Calculated properties

formula & space group & case & functional & remark & result & expt. \\
\hline
CaMnBi2 & P4/nmm & - & GGA-PBEsol & not the ground state & DOS near E$_{F}$ (about ±0.2 eV) 0.641 states/eV per atom; spin polarisation of the electronic states near the Fermi level -10.58 %; largest on-site spin moment 3.548 Bohr magnetons & ordered moment = 3.68 μB (single crystal, for Mn, 50 K, single-crystal neutron diffraction) \\
NiAs-type TiAs & P63/mmc & - & LDA & - & DOS near E$_{F}$ (about ±0.2 eV) 0.791 states/eV per atom; avg. Fermi velocity v$_{F}$ 3.024 10⁵ m/s & - \\
rhombohedral AgCu$_{2}$Sn & R$\bar{3}$m & P = 1.5 GPa & LDA (VWN) & - & DOS near E$_{F}$ (about ±0.2 eV) 0.233 states/eV per atom & - \\
As & Pm-3m & - & r²SCAN+rVV10 & - & DOS near E$_{F}$ (about ±0.2 eV) 0.395 states/eV per atom; avg. Fermi velocity v$_{F}$ 16.52 10⁵ m/s; modulus of rigidity (Hill average) 44.94 GPa; VRH Young's modulus 115.0 GPa; energy difference ΔE with respect to the Cmce phase 120.4 meV atom⁻¹; polycrystalline Poisson's ratio ν (Hill average) 0.280 & As (R-3m): Young's modulus = 75.8 GPa \\
orthorhombic FePt$_{2}$Ni & Pmmm & -2.4% [001] uniaxial strain & GGA-PBE & - & DOS near E$_{F}$ (about ±0.2 eV) 1.009 states/eV per atom; avg. Fermi velocity v$_{F}$ 3.251 10⁵ m/s; spin polarisation of the electronic states near the Fermi level -41.60 %; largest on-site spin moment 3.017 Bohr magnetons & - \\
rhombohedral RuCo & R$\bar{3}$m & - & GGA-PBEsol & not the ground state & DOS near E$_{F}$ (about ±0.2 eV) 1.348 states/eV per atom; avg. Fermi velocity v$_{F}$ 4.145 10⁵ m/s; spin polarisation of the electronic states near the Fermi level -9.34 %; largest on-site spin moment 0.962 Bohr magnetons; energy difference ΔE with respect to the Cmmm phase -231.3 meV atom⁻¹ & - \\
2H-TaS$_{2}$ & - & - & GGA-PBEsol & - & DOS near E$_{F}$ (about ±0.2 eV) 0.743 states/eV per atom & - \\
hexagonal Hf$_{2}$TaNbN$_{4}$ & P$\bar{6}$m2 & - & GGA-PBEsol & - & DOS near E$_{F}$ (about ±0.2 eV) 0.341 states/eV per atom & - \\
orthorhombic HfTiSe$_{4}$ & Cmmm & P = 6 GPa & rSCAN & - & DOS near E$_{F}$ (about ±0.2 eV) 0.115 states/eV per atom & - \\
cubic Laves phase ScNi$_{2}$ & - & under biaxial strain of +1% in the (001) plane, other dimensions fixed & GGA-PBEsol & - & DOS near E$_{F}$ (about ±0.2 eV) 0.736 states/eV per atom; E$_{strain}$ 2.600 meV atom⁻¹; mean in-plane stress (negative in compression) 3.294 GPa & - \\
orthorhombic SnPb$_{7}$ & Pmm2 & - & LDA & - & DOS near E$_{F}$ (about ±0.2 eV) 0.182 states/eV per atom & - \\
rhombohedral SnSi$_{7}$ & R3m & using the GeSi$_{7}$ cell parameters & GGA-PBE & - & DOS near E$_{F}$ (about ±0.2 eV) 0.095 states/eV per atom & - \\